Calculated properties

According to r2SCAN+rVV10, tetragonal CsCuF3 (P4/mbm) has a largest atomic magnetic moment of 0.71 μ_B, a saturation magnetic polarisation Js of 0.00 T and a ferromagnetic stabilization energy relative to the lowest competing magnetic order of -70 meV per magnetic atom.

According to r2SCAN, triclinic Pr2NiGaO6 (P-1) (remark: 4f moments left out) has a largest atomic magnetic moment of 1.36 μ_B, a saturation magnetic polarisation Js of 0.00 T and a ferromagnetic stabilization energy relative to the lowest competing magnetic order of -20.8 meV per magnetic atom.

According to r2SCAN, monoclinic Mn5S6 (C2/m) has a largest atomic magnetic moment of 4.26 μ_B, a saturation magnetic polarisation Js of 0.00 T and an abs(P(EF)) of 0.0 %.

At the r2SCAN+U level, monoclinic chromium orthovanadate (Cc) shows a largest atomic magnetic moment of 2.34 μ_B, a saturation magnetic polarisation Js of 0.58 T and a ferromagnetic stabilization energy relative to the lowest competing magnetic order of 8.2 meV per magnetic atom. In the lab, CrVO4 (Cmcm) shows an ordered moment of 2.1 μB (for Cr, 4.2 K).

At the r2SCAN level, rhombohedral MnNi3CuIn (R3m) shows a largest atomic magnetic moment of 4.02 μ_B, a saturation magnetic polarisation Js of 0.76 T, an abs(P(EF)) of 35 % and a ferromagnetic stabilization energy relative to the lowest competing magnetic order of 92 meV per magnetic atom.

At the r2SCAN level, rhombohedral LiMn2TaO6 (R3) shows a largest atomic magnetic moment of 4.03 μ_B, a saturation magnetic polarisation Js of 0.22 T and a ferromagnetic stabilization energy relative to the lowest competing magnetic order of -65 meV per magnetic atom.

According to PBEsol, BaNb2(CN)8 (P422) has a largest atomic magnetic moment of 0.15 μ_B, a saturation magnetic polarisation Js of 0.00 T, an abs(P(EF)) of 0.0 % and a ferromagnetic stabilization energy relative to the lowest competing magnetic order of -3580 meV per magnetic atom.

At the r2SCAN+U level, triclinic AgNiF6 (P-1) shows a largest atomic magnetic moment of 1.04 μ_B, a saturation magnetic polarisation Js of 0.00 T and a ferromagnetic stabilization energy relative to the lowest competing magnetic order of -28 meV per magnetic atom.

At the r2SCAN level, Cd2MnS3 (Cm) shows a largest atomic magnetic moment of 4.21 μ_B, a saturation magnetic polarisation Js of 0.00 T and a ferromagnetic stabilization energy relative to the lowest competing magnetic order of -63 meV per magnetic atom.

According to r2SCAN, CaVSi2O6 (C2/c) has a largest atomic magnetic moment of 2.19 μ_B, a saturation magnetic polarisation Js of 0.00 T and a ferromagnetic stabilization energy relative to the lowest competing magnetic order of -94 meV per magnetic atom.

At the r2SCAN+U level, orthorhombic CeYSc2O6 (Pmn21) (remark: the magnetic order is undecided) shows a largest atomic magnetic moment of 0.92 μ_B, a saturation magnetic polarisation Js of 0.00 T and a ferromagnetic stabilization energy relative to the lowest competing magnetic order of -0.2 meV per magnetic atom.

At the r2SCAN+U level, orthorhombic BaEr2CoO5 (Immm) (remark: 4f moments left out) shows a largest atomic magnetic moment of 2.44 μ_B, a saturation magnetic polarisation Js of 0.00 T and a ferromagnetic stabilization energy relative to the lowest competing magnetic order of -62 meV per magnetic atom.

At the r2SCAN level, Pr2NiCoO6 (R-3) (remark: 4f moments left out) shows a largest atomic magnetic moment of 1.44 μ_B, a saturation magnetic polarisation Js of 0.31 T and a ferromagnetic stabilization energy relative to the lowest competing magnetic order of 40 meV per magnetic atom.

According to HSE06, tetragonal Eu2ON (P4/mmm) has a largest atomic magnetic moment of 6.65 μ_B, a saturation magnetic polarisation Js of 2.35 T and a ferromagnetic stabilization energy relative to the lowest competing magnetic order of 24 meV per magnetic atom.

According to r2SCAN+U, Ca2LaFe3O8 (R-3m) has a largest atomic magnetic moment of 4.01 μ_B, a saturation magnetic polarisation Js of 0.00 T and a ferromagnetic stabilization energy relative to the lowest competing magnetic order of -11 meV per magnetic atom.

At the r2SCAN level, triclinic Na2NiCoO4 (P-1) (remark: the magnetic order is undecided) shows a largest atomic magnetic moment of 0.88 μ_B, a saturation magnetic polarisation Js of 0.00 T and a ferromagnetic stabilization energy relative to the lowest competing magnetic order of -0.7 meV per magnetic atom.

According to r2SCAN+rVV10, Cu2Sb-type MnZnSb (P4/nmm) has a largest atomic magnetic moment of 3.59 μ_B, a saturation magnetic polarisation Js of 0.75 T, an abs(P(EF)) of 39 % and a ferromagnetic stabilization energy relative to the lowest competing magnetic order of 2 meV per magnetic atom.

At the r2SCAN level, trigonal Li2NbF6 (P-31m) shows a largest atomic magnetic moment of 0.50 μ_B, a saturation magnetic polarisation Js of 0.12 T and a ferromagnetic stabilization energy relative to the lowest competing magnetic order of 0.0 meV per magnetic atom.

At the r2SCAN level, tetragonal Rb3Ni2Br7 (I4/mmm) shows a largest atomic magnetic moment of 1.48 μ_B, a saturation magnetic polarisation Js of 0.00 T and a ferromagnetic stabilization energy relative to the lowest competing magnetic order of -184 meV per magnetic atom.

According to r2SCAN, cubic VMnFeAl (F-43m) has a largest atomic magnetic moment of 3.34 μ_B, a saturation magnetic polarisation Js of 0.89 T and an abs(P(EF)) of 24 %. As measured, VMnFeAl (F-43m) has a saturation moment per atom of 0.21 μB (quaternary Heusler with Fe/Mn disorder, 3 K, isothermal magnetization).

According to r2SCAN+U+rVV10, BaVO3 (Pm-3m) has a largest atomic magnetic moment of 0.93 μ_B, a saturation magnetic polarisation Js of 0.19 T, an abs(P(EF)) of 100 % and a ferromagnetic stabilization energy relative to the lowest competing magnetic order of 18 meV per magnetic atom.

According to r2SCAN, orthorhombic distrontium rhodate (Cmce) has a largest atomic magnetic moment of 0.52 μ_B, a saturation magnetic polarisation Js of 0.12 T, an abs(P(EF)) of 100 % and a ferromagnetic stabilization energy relative to the lowest competing magnetic order of 1 meV per magnetic atom.

At the r2SCAN+U+rVV10 level, monoclinic Fe3(H2PO4)(PO4)(OH)5·H2O (Cm) shows a largest atomic magnetic moment of 4.04 μ_B, a saturation magnetic polarisation Js of 0.00 T and a ferromagnetic stabilization energy relative to the lowest competing magnetic order of -97.8 meV per magnetic atom.

According to r2SCAN+rVV10, tetragonal NbNi5I2 (I4/mmm) has a largest atomic magnetic moment of 0.48 μ_B, a saturation magnetic polarisation Js of 0.00 T, an abs(P(EF)) of 0.0 % and a ferromagnetic stabilization energy relative to the lowest competing magnetic order of -16.6 meV per magnetic atom.

At the r2SCAN level, orthorhombic NiMnO2(OH)2 (Fdd2) shows a largest atomic magnetic moment of 2.46 μ_B, a saturation magnetic polarisation Js of 0.00 T and a ferromagnetic stabilization energy relative to the lowest competing magnetic order of -42 meV per magnetic atom.

At the r2SCAN level, tetragonal EuRhSi (P4/nmm) shows a largest atomic magnetic moment of 6.85 μ_B, a saturation magnetic polarisation Js of 0.00 T, an abs(P(EF)) of 0.0 % and a ferromagnetic stabilization energy relative to the lowest competing magnetic order of -1 meV per magnetic atom.

At the PBE+U level, cubic iron trifluoride (Im-3) shows a largest atomic magnetic moment of 4.00 μ_B, a saturation magnetic polarisation Js of 0.00 T and a ferromagnetic stabilization energy relative to the lowest competing magnetic order of -179 meV per magnetic atom. Measurements on FeF3 (R-3c) find a saturation magnetisation of 0.004 T (300 K). Measurements on FeF3 (pyrochlore, Fd-3m) find an ordered moment of 3.32 μB (for Fe, neutron diffraction).

At the r2SCAN+U+rVV10 level, monoclinic CuMnO2 shows a largest atomic magnetic moment of 3.37 μ_B, a saturation magnetic polarisation Js of 0.00 T and a ferromagnetic stabilization energy relative to the lowest competing magnetic order of -28 meV per magnetic atom. Experiment gives CuMnO2 (C2/m) an ordered moment of 3.03 μB (for Mn, roughly, at 4 K, by neutron diffraction, on a powder).

At the PBE level, MgMn3Co3P4 (P-6m2) shows a largest atomic magnetic moment of 1.75 μ_B, a saturation magnetic polarisation Js of 0.00 T, an abs(P(EF)) of 0.0 % and a ferromagnetic stabilization energy relative to the lowest competing magnetic order of -30 meV per magnetic atom.

According to r2SCAN+rVV10, tetragonal MnSbO4 (I41md) has a largest atomic magnetic moment of 3.41 μ_B, a saturation magnetic polarisation Js of 0.71 T, an abs(P(EF)) of 100 % and a ferromagnetic stabilization energy relative to the lowest competing magnetic order of 51.9 meV per magnetic atom.

At the r2SCAN+rVV10 level, SrGdAu2Sb2 (P63/mmc) (remark: the magnetic order is undecided) shows a largest atomic magnetic moment of 7.07 μ_B, a saturation magnetic polarisation Js of 0.00 T, an abs(P(EF)) of 0.0 % and a ferromagnetic stabilization energy relative to the lowest competing magnetic order of 0.0 meV per magnetic atom.

At the r2SCAN level, rhombohedral GdTa4C5 (R-3m) shows a largest atomic magnetic moment of 6.92 μ_B, a saturation magnetic polarisation Js of 0.68 T, an abs(P(EF)) of 3 % and a ferromagnetic stabilization energy relative to the lowest competing magnetic order of 6 meV per magnetic atom.